DFT-HSE06 gives ZnO (R-3) a V/N of 13.6 Å³ per atom. When ZnO (P63mc) is measured, the volume is 11.90 Å³/atom (293 K, diffraction).

DFT-HSE06 gives monoclinic ZnInGaO<sub>4</sub> (indium gallium zinc oxide) (P2/m) a V/N of 11.7 Å³ per atom.

r2SCAN+rVV10 predicts that tetragonal Ba<sub>4</sub>As<sub>2</sub>Te(100) surface (I-42d) has a surface energy γ of 0.66 J m-2.

HSE06 with spin-orbit coupling where it matters, at 300 K predicts that tetragonal cadmium beryllium selenide (CdBeSe<sub>2</sub>) (P4<sub>1</sub>2<sub>1</sub>2) has a valence-band DOS effective mass m<sub>d</sub>* from HSE06 of 0.94 m₀.

DFT-HSE06 predicts that rhombohedral AgNbO<sub>3</sub> (silver niobate) (R-3) has a computed band gap of 3.86 eV. In the lab, AgNbO3 (phase not stated) shows a band gap of 2.86 eV.

DFT-r2SCAN gives a (021) slab of orthorhombic ThGe<sub>2</sub> (thorium digermanide) (Cmcm) a work function of 4.24 eV.

DFT-r2SCAN predicts that a (112) slab of tetragonal PrSi<sub>2</sub> (praseodymium disilicide) (I4<sub>1</sub>/amd) has a work function of 3.84 eV.

DFT-r2SCAN gives the (100) surface of NaAlO2 (P41212) a surface energy γ of 1.35 J m-2.

DFT-r2SCAN predicts that EuTa7O19 (P-6c2) (remark: the magnetic order is undecided) has a maximum local magnetic moment of 6.04 Bohr magnetons, a net magnetization of 0.21 T and a FM stabilisation energy against the most favourable competing order of 0.0 meV per magnetic atom.

DFT-HSE06 predicts that Y7Cu16O29(BO3) (P1) has a heat of formation of -1.61 eV atom⁻¹.

DFT-r2SCAN predicts that Zr4VN (C2/c) has a heat of formation of -0.57 eV atom⁻¹.

DFT-HSE06 gives Cu2BeSiTe4 (Pc) a computed minimum direct energy gap of 1.62 eV and a computed E<sub>g</sub>^SOC of 1.08 eV.

DD-RSH-CAM with spin-orbit coupling predicts that CaPo (Fm-3m) has a computed smallest vertical gap relative to the band gap E<sub>g</sub>, both from DD-RSH-CAM of 0.30 eV.

r2SCAN+rVV10 gives SrMn4S5 (R-3m) a magnetic moment per atom of 0.00 Bohr magnetons per atom.

DFT-HSE06 gives triclinic Bi<sub>16</sub>TiSi<sub>11</sub>O<sub>47</sub>(O<sub>2</sub>) (P1) a calculated density of 6.53 g/cm3.

DFT-r2SCAN predicts that TaNi4PdTe2 (I4/mmm) has a heat of formation of -0.27 eV atom⁻¹.

DFT-r2SCAN predicts that a (10-17) slab of rhombohedral calcium tin telluride (Ca<sub>3</sub>Sn<sub>2</sub>Te<sub>4</sub>) (R-3m) has a surface energy γ of 0.39 J m-2.

a learned potential (on structures that it relaxed and DFT didn't) predicts that delafossite YCuO<sub>2</sub> (R-3m) (ion: O, by: vacancy, directions: 1) has a MLIP migration energy for vacancy-mediated O diffusion along the most favorable pathway of 0.65 eV.

r2SCANh gives rhombohedral manganese indium tantalum oxide (Mn<sub>2</sub>InTaO<sub>6</sub>) (R3) a V/N of 11.8 Å³ per atom.

DFT-r2SCAN gives triclinic LaTiSbO<sub>6</sub> (P-1) a heat of formation of -2.84 eV atom⁻¹.

DFT-r2SCAN predicts that a (010) slab of orthorhombic Mn<sub>2</sub>Co<sub>3</sub>Ni intermetallic (Cmmm) has a surface energy γ of 2.25 J m-2.

DFT-r2SCAN gives CsSc2Zr14Ga4Si10Sb2 (Cmmm) a V/N of 19.8 Å³ per atom.

r2SCAN+rVV10 gives orthorhombic Sr<sub>3</sub>Rh<sub>2</sub>Bi<sub>3</sub> intermetallic (Cmcm) a modulus of rigidity of 28 GPa and a Young's modulus of 72 GPa.

DFT-r2SCAN predicts that a (102) slab of tetragonal tungsten aluminum silicide (W<sub>2</sub>AlSi<sub>3</sub>) (P4mm) has a surface energy γ of 2.41 J m-2.

r2SCAN+rVV10 gives hexagonal gadolinium oxide (P-3m1) a maximum local magnetic moment of 6.84 Bohr magnetons, a net magnetization of 0.00 T and a FM stabilisation energy against the most favourable competing order of -5 meV per magnetic atom.

DFT-r2SCAN gives KCuGeP2 (I-4m2) a magnetic moment per atom of 0.00 Bohr magnetons per atom.

DFT-HSE06 gives pyrite-type MgSe<sub>2</sub> a computed minimum direct energy gap of 2.86 eV.

r2SCAN+U predicts that a (100) slab of cubic Mn<sub>2</sub>Sb<sub>2</sub>O<sub>7</sub> (manganese pyroantimonate) (Fd-3m) (remark: perhaps lowered by a distortion) has a surface energy γ of 1.56 J m-2.

HSEsol predicts that tetragonal magnesium mercury tin telluride (Mg<sub>11</sub>Hg<sub>4</sub>SnTe<sub>16</sub>) (I-42m) has a V/N of 33.9 Å³ per atom.

DFT-r2SCAN gives a (0001) slab of hexagonal niobium sulfide (Nb<sub>2</sub>S<sub>3</sub>) (P6<sub>3</sub>22) (remark: may be polar) a surface energy γ of 1.35 J m-2.

DFT-r2SCAN predicts that M′-type neodymium tantalate(11-1) surface has a surface energy γ of 0.88 J m-2.

DFT-r2SCAN predicts that hexagonal erbium copper oxide (ErCuO<sub>2</sub>) (P6<sub>3</sub>/mmc) has an E<sub>ST</sub>(h⁺) of 0.13 eV and a hole polaron level depth (ε<sub>pol</sub> − E<sub>VBM</sub>) of 0.64 eV.